A free-standing 2D crystal of MgP₂ZrS₆ was studied in DFT-PBE, where its mean nearest-neighbour (NN) spacing equals 2.205 Å, its geometric thickness (center to center of the outermost atoms) equals 3.174 Å, its a-axis lattice constant equals 6.202 Å and its avg. NN distance at the Zr site (6 neighbors) equals 2.626 Å. Within DFT-PBE, Sn₃C₃Si₂ (P3m1) is found to have a formation energy per atom of 0.30 eV atom⁻¹. Within DFT-HSE06, a free-standing 2D crystal of GeSb₂Te₄ (biaxial in-plane strain ε = +3%) (remark: doubtful: the step to a band edge, which was taken from another method's bands, may not hold here) is found to have a calculated smallest valence-to-conduction band gap at the same k-point of 0.547 eV. HfTi3Si4 (Pmn21) (Pmn21 order with 20% unlike pairs) was studied in DFT-PBEsol (remark: doubtful: it includes the strain energy of another functional's geometry), where its total energy with respect to the P21/m configuration with 30% unlike-atom pairs equals -7.092 meV atom⁻¹. Within DFT-PBEsol, InGaO₃ (R32) (biaxially strained by +0.5% in the (0001) plane) is found to have a strain energy E_s of 0.557 meV atom⁻¹ and a mean biaxial stress (tension positive) of 1.851 GPa. ordered Ba₀.₇₅Sr₀.₂₅SnO₃ (Pmm2) was studied in DFT-PBE, where its calculated band-gap energy equals 1.32 eV. Ni₂CuSn (Pm3̄m) was studied in DFT-r2SCAN (remark: doubtful: it includes the strain energy of another functional's geometry), where its formation energy per atom equals 0.02 eV atom⁻¹. Within DFT (LDA), Ni₆SbTe₂ (I4mm) is found to have a cell volume per atom of 14.5 Å^3/atom. Within DFT-PBE, Zr3V2S2Se8 (P3m1) is found to have a D(E) averaged from about 0.4 eV below to about 0.4 eV above E_F of 0.425 states/eV per atom, a spin polarization near E_F of 59.60 % and a maximum local spin moment of 1.574 μ_B. ferroelectric NaNO₂ (+1.6% strain applied along the [001] axis) was studied in HSE06@PBE, where its calculated smallest valence-to-conduction band gap at the same k-point equals 4.554 eV. In the lab, unstrained NaNO2 (Imm2) shows an optical gap of 3.14 eV (293 K). Within GW (G0W0@PBE), Ga3AlN4 (P-43m) (+2% biaxial strain in the (001) plane) is found to have a calculated smallest valence-to-conduction band gap at the same k-point of 3.367 eV. As measured, Ga3AlN4 (alloy, P63mc) has a band gap of 3.95 eV (film, 106 nm, 300 K, spectroscopic ellipsometry). Within HSEsol, NbMoO₅ (Amm2) (at a pressure of 2 GPa) is found to have a maximum local spin moment of 0.376 μ_B. Nb₄VSe₈ (P6₃/mmc) (at a pressure of 8 GPa) was studied in DFT-r2SCAN, where its D(E) averaged from about 0.4 eV below to about 0.4 eV above E_F equals 0.327 states/eV per atom, its spin polarization near E_F equals 17.47 % and its maximum local spin moment equals 1.712 μ_B. Within DFT-PBEsol, TaW₃ (P2/m) is found to have a D(E) averaged from about 0.2 eV below to about 0.2 eV above E_F of 0.350 states/eV per atom and a mean carrier speed at the Fermi energy of 7.523 10⁵ m/s. Within rev-vdW-DF2, Sn₂BiSb₃Te₈ (Cm) (biaxially strained by -0.75% in the (100) plane) is found to have a cell volume per atom of 32.8 Å^3/atom. CoF2 (P42/mnm) was studied in DFT-r2SCAN, where its cell volume per atom equals 11.5 Å^3/atom. In experiments on CoF2 (P42/mnm), the volume is 11.69 Å³/atom (diffraction). Within DFT-PBE, α-NiS (+0.75% strain applied along the [11̄00] axis) is found to have a cell volume per atom of 13.4 Å^3/atom. As measured, unstrained NiS (P63/mmc) has a volume of 13.60 Å³/atom (diffraction). Ce₂MnN₂Cl₂ (I4/mmm) (+1% strain applied along the [001] axis) was studied in DFT-PBEsol, where its maximum local spin moment equals 0.495 μ_B, its strain energy E_s equals 0.099 meV atom⁻¹ and its uniaxial tensile stress (negative in compression) equals 0.380 GPa. Within DFT-r2SCAN, ZrSnO₄ (Cmmm) is found to have a directionally averaged hole effective mass (harmonic mean) of 1.728 m₀. cubic MnTi₂O₄ (+1.5% strain applied along the [110] axis) was studied in CHGNet 0.3.0 (machine-learned potential), where its strain energy E_s equals 0.258 meV atom⁻¹ and its uniaxial tensile stress (negative in compression) equals 0.648 GPa. Within vdW-DF-cx, rock-salt SnSe (Fm-3m) is found to have a VRH shear modulus G of 30.22 GPa, a Hill Young's modulus E_H of 76.39 GPa, an elastic constant C11 of 141.1 GPa, an elastic constant C12 of 10.36 GPa, an elastic constant C44 of 16.97 GPa and a Poisson's ratio ν_H in the Hill approximation of 0.264. Experimentally, SnSe (Pnma) has a Young's modulus of 26.4 GPa (ultrasonic pulse echo) and a Poisson's ratio of 0.37 (ultrasonic pulse echo). Experimentally, SnSe (α, Pnma) has a shear modulus of 16 GPa. CdMnSe2 (Cm) (+1.5% uniaxial strain along [001]) was studied in DFT (LDA), where its net magnetic moment μ equals 0.00 μB/atom. Within DFT-PBE, ordered InP₀.₅Sb₀.₅ (R3m) (+1.2% strain applied along the [11̄00] axis) is found to have an a-axis lattice constant of 4.485 Å, a lattice parameter c of 21.86 Å, a density of 5.043 g cm⁻³, a mean nearest-neighbour (NN) spacing of 2.661 Å, a distance from antimony to the closest atom in its first coordination shell of 2.799 Å and a longest center-to-vertex distance in the Sb coordination polyhedron of 2.866 Å. Pb₄As (I4/mmm) was studied in DFT-PBEsol, where its D(E) averaged from about 0.2 eV below to about 0.2 eV above E_F equals 0.499 states/eV per atom.